First-principles data

- ordered In<sub>0.25</sub>Ga<sub>0.75</sub>Te<sub>0.25</sub>Se<sub>0.75</sub> (P3m1), +3% biaxial strain in the (0001) plane: PBE+D3(BJ) lattice strain perpendicular to the (0001) planes -2.437 %
- TiTaRu<sub>2</sub> (P4/mmm): PET-OMat-S (machine-learned potential) compression modulus 225 GPa
- alpha-LiAlO2 (R-3m), -1.5% uniaxial strain along [0001]: PBE (remark: without LO-TO splitting) highest Γ-point phonon frequency 705 cm^-1
- α-Si<sub>3</sub>N<sub>4</sub>: GFN1-xTB (tight binding) direction-averaged hole mass m<sub>h</sub> (harmonic mean) 2.416 m_0
- TaTiC2 (R-3m), on the lattice of WTiC2: LDA D(E) averaged from about 0.2 eV below to about 0.2 eV above E<sub>F</sub> 0.278 states/eV per atom, ⟨v<sub>F</sub>⟩ 7.030 10⁵ m/s
- Mg<sub>2</sub>Cd<sub>4</sub>S<sub>3</sub>Se<sub>3</sub> (P3m1), at 2 GPa: r2SCAN volume change -3.289 %
- ordered Sc<sub>0.6</sub>In<sub>0.4</sub>N (Immm), at 20 GPa: mBJ calculated band gap 1.83 eV
- cubic ScPb<sub>2</sub>TaO<sub>6</sub>: PBE ΔE<sub>f</sub> -2.36 eV atom⁻¹
- VTaO4 (P-4m2): rev-vdW-DF2 maximum site-projected spin moment 1.831 μ_B
- In<sub>6</sub>GaP<sub>7</sub> (R3m): GFN1-xTB (tight binding) C44 23.74 GPa, polycrystalline Poisson's ratio ν (Hill average) 0.330, estimated Vickers hardness (empirical correlation) 3.992 GPa, aggregate compressional wave velocity V<sub>P</sub> 4.824 km/s, shear sound speed (polycrystalline) 2.432 km/s, Debye temperature (elastic) 274.5 K
- Ge2ZrSiO6 (Pmm2): PBE calculated band gap 1.73 eV
- CdNiTiTe<sub>4</sub>, two-dimensional crystal, +0.5% biaxial strain in its plane: WC (remark: doubtful) E<sub>vac</sub> − E<sub>F</sub> 4.67 eV
- LaP5 (P21/m), +1.5% biaxial strain in the (001) plane, other dimensions held: MACE-MPA-0+D3(BJ) (machine-learned potential) (remark: doubtful: it relaxed to a cell whose proportions differ from the given one's by over 8%) energy difference ΔE with respect to the unstrained lattice 3.911 meV atom⁻¹, average of the two in-plane principal stresses (tension taken as positive) 2.072 GPa
- YNi<sub>4</sub>Ga<sub>4</sub>Al<sub>4</sub> (I4/mmm): PBE ΔE<sub>f</sub> -0.51 eV atom⁻¹
- Pb2ZrTiO6 (Cm): HSE06 calculated band gap 3.93 eV
- ordered Cd<sub>0.5</sub>Zn<sub>0.5</sub>S<sub>0.75</sub>Se<sub>0.25</sub> (P3m1), -3% biaxial strain in the (0001) plane: PBEsol lattice strain perpendicular to the (0001) planes 2.312 %
- ZrWSi<sub>4</sub> (P2): r2SCAN volume 14.8 A^3/atom
- PbSrTa2O6 (P4/mmm): r2SCAN ΔE<sub>f</sub> -2.67 eV atom⁻¹
- cubic CsPbBr<sub>3</sub> (Pm-3m): PBEsol polycrystalline Poisson's ratio ν (Hill average) 0.318, aggregate compressional wave velocity V<sub>P</sub> 2.627 km/s, shear sound speed (polycrystalline) 1.357 km/s, Debye temperature (elastic) 131.6 K
- Mg<sub>3</sub>SSe<sub>2</sub> (Imm2): PBE arithmetic mean of the Voigt and Reuss shear moduli 17.43 GPa, E<sub>Hill</sub> 46.70 GPa, polycrystalline Poisson's ratio ν (Hill average) 0.340, aggregate compressional wave velocity V<sub>P</sub> 5.022 km/s, shear sound speed (polycrystalline) 2.474 km/s
- ordered In<sub>0.5</sub>Al<sub>0.5</sub>P (P3m1), +1% biaxial strain in the (0001) plane, other dimensions held: GW (G0W0@PBE) calculated lowest direct bandgap 1.860 eV [experimental value: In0.5Al0.5P (zincblende random alloy, F-43m): smallest direct gap = 2.6 eV (film, low-temperature optical absorption)]
- BaSrBi (Imm2), -1.2% biaxial strain in the (100) plane: AM05 volume 40.4 A^3/atom
- L12 TaCo<sub>3</sub> (Pm-3m): LDA volume 11.3 A^3/atom [experimental value: volume = 12.36 Å³/atom (diffraction)]
- TiS2 (P-3m1), +1.5% biaxial strain in the (0001) plane: PBE+D3(BJ) lattice strain perpendicular to the (0001) planes -0.577 %
- FePO<sub>3</sub> (R3m): RPBE maximum site-projected spin moment 3.784 μ_B
- MgSn<sub>2</sub>O<sub>3</sub>, two-dimensional crystal: LDA (remark: doubtful: it includes the strain energy of another functional's geometry) ΔE<sub>f</sub> -1.83 eV atom⁻¹
- PbCdSeTe (Amm2): PBEsol lattice constant a 5.875 Å, b-axis length 6.150 Å, length of lattice vector c 6.348 Å, theoretical density 7.620 g/cc, average nearest-neighbor distance ⟨d<sub>NN</sub>⟩ 2.829 Å, minimum first-shell distance around Pb 2.938 Å
- Ge3CO8 (C2): SevenNet-0+D3(BJ) (machine-learned potential) volume 12.4 A^3/atom
- YNi<sub>4</sub>B (P6/mmm), +3.6% biaxial strain in the (10-10) plane: PET-OMAD-S (machine-learned potential) volume 12.5 A^3/atom
- TaMo2N3 (C2/m), at 7.5 GPa: PBE D(E) averaged from about 0.4 eV below to about 0.4 eV above E<sub>F</sub> 0.583 states/eV per atom
- WSeTe, two-dimensional crystal: HSE06 calculated lowest direct bandgap 1.835 eV
- WC (P6<sub>3</sub>mc), +1% biaxial strain in the (0001) plane: r2SCAN lattice strain perpendicular to the (0001) planes -1.261 %